Calculated properties

Calculations on In3TiZr4 (I4/mmm) with r²SCAN+SOC (remark: doubtful: it includes the strain energy of another functional's geometry) yield a formation energy of -0.34 eV per atom.
With PBEsol, we obtain for the (100) surface of In5PAs4 (I4/mmm) (7.9 Å film) a surface energy of 0.59 J/m².
Calculations on Mg7Sc (I4/mmm) with r2SCAN yield a density of states within about 0.4 eV of the Fermi level of 0.511 states/eV per atom.
With GW (G0W0 from HSE06), we obtain for a neutral Pt-on-Se antisite in HfPtS2Se2 (P-3m1) (24-atom cell) a calculated widest gap near the Fermi level of 1.054 eV and a calculated gap between filled and empty levels of 1.054 eV.
With PBEsol, we obtain for a neutral Zr-site vacancy (VZr) in zirconium titanate (I41md) (36-atom supercell) (remark: doubtful: the moment doesn't fit the electron count, so bands are partly filled on this k-mesh) a calculated widest gap near the Fermi level of 2.316 eV and a calculated gap between filled and empty levels of 0.000 eV. Experimentally, undoped ZrTiO4 (alloy, Pbcn) has a band gap of 3.65 eV (diffuse reflectance at room temperature).
With optB88-vdW, we obtain for the (11-20) facet of strontium hexafluorogermanate (R-3m) (3.6 Å thin film) an ionization energy of 9.04 eV.
With r2SCAN, we obtain for NbMn4In (F-43m) a density of states within about 0.4 eV of the Fermi level of 0.590 states/eV per atom, a spin polarisation near the Fermi level of -14.62 % and a largest spin moment on one atom of 3.848 μB.
With HSE06, we obtain for a W-on-Si substitution (WSi) in CsCl-type ruthenium monosilicide (Pm-3m) (1 of 16 replaced) a density of states within about 0.4 eV of the Fermi level of 0.137 states/eV per atom.
With HSE06, we obtain for the (11-20) facet of CHf2Sn (R3m) (4.9 Å thin film) a work function of 3.40 eV.
Calculations on Ni2P3V4 (Amm2) with MS0 yield a density of states within about 0.2 eV of the Fermi level of 0.657 states/eV per atom.
With r2SCAN, we obtain for a Ru-on-Co substitution (RuCo) (site 2 of 7) in Co7FeNi2 (P3m1) (dopant: Ru, 14.3%) a density of states within about 0.4 eV of the Fermi level of 0.845 states/eV per atom, a spin polarisation near the Fermi level of -49.12 %, a net spin moment of the cell of 15.1 μB and a largest spin moment on one atom of 2.881 μB.
Calculations on a Co-on-Pd substitution (CoPd) in La3Ni7Pd2 (C2/m) (1 of 6 replaced) with r2SCAN yield a lattice constant a of 8.822 Å, a lattice constant b of 5.092 Å, a lattice constant c of 8.965 Å, a mean distance from the doped site to its 12 nearest neighbours of 2.746 Å and a change in volume per atom of -0.500 %.
Calculations on the (0 0 1) facet of MoSiZr (Pnma) (4.1 Å thin film) with HSE03 yield a work function of 4.20 eV.
Calculations on the (11-20) surface of HfTi2MoN4 (P-3m1) (4.4 Å film) with HISS yield a density of states within about 0.2 eV of the Fermi level of 0.317 states/eV per atom.
Calculations on the (1 1 0) facet of La3NiPt2Sn2Zn (Amm2) (7.8 Å thin film) with vdW-DF2 yield a work function of 3.23 eV.
With BEEF-vdW, we obtain for Ba4Rh2AuZn (P-6m2) a density of states within about 0.4 eV of the Fermi level of 0.803 states/eV per atom.
With HSE06, we obtain for an Ir-on-Ta substitution (IrTa) in α-tantalum hemicarbide (dopant: Ir, 5.56%) a density of states within about 0.4 eV of the Fermi level of 0.243 states/eV per atom.
Calculations on the (10-10) surface of Ca2Pd6As3 (P-62m) (12.6 Å film) with HSE06 yield a calculated band gap of 0.00 eV.
With PBEsol, we obtain for In5Al2As7 (P1) a calculated gap between filled and empty levels of 0.188 eV.
With HSE06, we obtain for TaW2 (P63/mmc) a bulk modulus of 278 GPa.
Calculations on the (1 1 0) facet of AlCuIrNi (F-43m) (4.1 Å thin film) with r2SCAN yield a density of states within about 0.2 eV of the Fermi level of 0.914 states/eV per atom.
With PBEsol, we obtain for a Co-on-Cr substitution (CoCr) in Z phase (CrNNb) (1 of 8 replaced) a density of states within about 0.4 eV of the Fermi level of 0.495 states/eV per atom, a spin polarisation near the Fermi level of 2.56 %, a net spin moment of the cell of 1.98 μB and a largest spin moment on one atom of 1.240 μB.
Calculations on the (1 0 0) facet of AlInS2 (C2) (15.0 Å thin film) with HSE06 (remark: doubtful: it includes the strain energy of another functional's geometry) yield a surface energy of -0.01 J/m².
Calculations on the (1 0 0) facet of La2Pd2Sn (P4/mbm) (7.8 Å thin film) with HSE06 (remark: doubtful: it includes the strain energy of another functional's geometry) yield a surface energy of 1.09 J/m².
With PBEsol, we obtain for a Cr-on-Al substitution (CrAl) in AlC2Zr3 MAX phase (1 of 6 replaced) a density of states within about 0.4 eV of the Fermi level of 0.400 states/eV per atom, a spin polarisation near the Fermi level of -2.38 %, a net spin moment of the cell of 3.761 μB and a largest spin moment on one atom of 3.576 μB.
Calculations on the (11-20) facet of CdCl6KSb (P312) (13.7 Å thin film) with PBEsol yield an electron affinity of 3.41 eV.
Calculations on Ba2Se3Sr2Te (Pmmm) with r2SCAN (remark: doubtful) yield an electron effective mass of 0.40 electron masses.
Calculations on the (100) surface of ThCuPO (P4/nmm) (3.9 Å film) with r2SCAN yield an ionization energy of 3.88 eV.
Calculations on the (1 0 0) facet of Cu3Ni (I4/mmm) (8.9 Å thin film) with r2SCAN yield a work function of 4.71 eV.
With SCAN+rVV10, we obtain for AgBiHg3O6 (R-3c) a hole mass (harmonic mean over directions) of 1.477 m_e.
With HSE06, we obtain for an In-on-Hg substitution (InHg) in HgK2Se4Sn (I-42m) (1 of 4 replaced) (remark: doubtful: the k-mesh, or the interpolation on it, may be too coarse) a substitution energy of 0.19 eV.
With r2SCAN, we obtain for a (101) film of TaCu (about 10 Å thick ({221} on the underlying cubic axes), with Ag for the outermost Cu) a calculated band gap of 0.00 eV.